Calculated properties

At the r2SCAN level, B2 N1 P1 (P-4m2) (remark: without LO-TO splitting) shows an ω$_{max}$(Γ) of 922 cm⁻¹.
At the PBE level, Ni2WSb (Fm-3m) (remark: without LO-TO splitting) shows an ω$_{max}$(Γ) of 156 cm⁻¹.
At the optB86b-vdW level, hcp Ru (P63/mmc) (remark: without LO-TO splitting) shows an ω$_{max}$(Γ) of 260 cm⁻¹.
According to PBEsol, C1 N1 Ti1 V1 (P4/mmm) (remark: without LO-TO splitting) has an ω$_{max}$(Γ) of 657 cm⁻¹.
According to PBEsol, rock-salt ScN ((001) biaxial strain, ε = -1.5%) (remark: without LO-TO splitting) has an ω$_{max}$(Γ) of 355 cm⁻¹. When ScN (Fm-3m) is measured, the highest zone-centre phonon is 340.7 cm⁻¹ (film, spectroscopic ellipsometry).
According to PBEsol, chalcopyrite ZnSiAs$_{2}$ ((001) biaxial strain, ε = -1%) (remark: without LO-TO splitting) has an ω$_{max}$(Γ) of 395 cm⁻¹.
According to PBEsol, ThTc2Si2 (I4/mmm) (+0.8% biaxial strain in the (001) plane) (remark: without LO-TO splitting) has an ω$_{max}$(Γ) of 385 cm⁻¹.
At the PBE level, InAlPAs (P3m1) (remark: without LO-TO splitting) shows an ω$_{max}$(Γ) of 362 cm⁻¹.
At the MACE-MPA-0 (machine-learned potential) level, Ca1 Pb2 Zr2 (P4/nmm) (remark: without LO-TO splitting) shows an ω$_{max}$(Γ) of 144 cm⁻¹.
At the MACE-MPA-0 (machine-learned potential) level, Li2 O4 Rh1 Sc1 (P-3m1) (remark: without LO-TO splitting) shows an ω$_{max}$(Γ) of 826 cm⁻¹.
According to PBEsol, wurtzite CdS (remark: without LO-TO splitting) has an ω$_{max}$(Γ) of 298 cm⁻¹. In the lab, CdS (F-43m) shows a highest zone-centre phonon of 246 cm⁻¹ (film, 4.1 nm, 100 K, in situ resonant Raman).
At the MACE-MPA-0 (machine-learned potential) level, ZnCo2Se4 (Fd-3m) (remark: without LO-TO splitting) shows an ω$_{max}$(Γ) of 287 cm⁻¹.